Computed values

MgPb₃S₂Se₂(112̄0) slab (No. 160), 6.2 Å thick film; HSE06; calculated E_g^dir: 1.210 eV
LiMgN (lithium magnesium nitride) (No. 216), (110) face, 5.3 Å thick film; sX-LDA; calculated E_g^dir: 1.645 eV; vs measured: bulk LiMgN (alloy, Fm-3m): band gap = 3.2 eV (photoacoustic spectroscopy)
YClBr₂ (No. 12), 2D slab, 5-layer; r2SCAN+D3(BJ); calculated E_g^dir: 4.361 eV
Cd3ZnS3Te (Cm), (010) surface, 8.3 Å film; LDA; calculated E_g^dir: 1.831 eV
BaAl₂S₄ (barium thioaluminate) (No. 97), (100) face, 11.5 Å thick film; HSEsol+SOC; calculated E_g^dir: 4.377 eV; vs measured: bulk BaAl2S4 (cubic, Pa-3): band gap = 4.1 eV
CdZn₃S₂Te₂(112̄0) slab (No. 156), 10.3 Å thick film; LDA; calculated E_g^dir: 1.290 eV
HgSe (mercuric selenide) (No. 62); HSE06+D3; calculated E_g^dir: 0.871 eV; hole effective mass (harmonic mean over directions): 0.243 m_0; vs measured: HgSe (F-43m): band gap = 0.0 eV (zero-gap material); HgSe (zinc blende, F-43m): hole mass = 0.78 m_e (single value)
LaBiO₂Se(010) slab (No. 11), 4.1 Å thick film; HSE06; calculated E_g^dir: 3.383 eV
barium gold tin sulfide (BaAu₂SnS₄) (No. 23), (010) face, 7.7 Å thick film; HISS; calculated E_g^dir: 3.291 eV
Fr₂PoCl₄Br₂ (No. 139); MS1; calculated E_g^dir: 3.492 eV
cesium magnesium chloride (Cs₂MgCl₄) (No. 139), (100) face, 10.1 Å thick film; HSE06; calculated E_g^dir: 5.738 eV
rubidium gold oxide (Rb₅Au₃O₂) (No. 55), (100) face, 7.3 Å thick film; PBEsol; calculated E_g^dir: 0.917 eV